CsCl-type LaAg (Pm-3m, #221) by AM05 => formation energy per atom -0.22 eV per atom
2H-WSe2 by B3LYP (remark: it relaxed far from the starting structure) => atomic volume 36.7 A^3/atom; vs measured: volume 20.26 Å³/atom (diffraction)
marcasite-type CrSb2 by PBE+U => lattice constant a 6.409 Å, length of lattice vector b 7.232 Å, unit-cell parameter c 3.280 Å; vs measured: a = 6.025, b = 6.871 Å (marcasite, X-ray diffraction, on the paper's own axes)
farringtonite Mg3(PO4)2 by DFT-HSE06 => theoretical bandgap 7.08 eV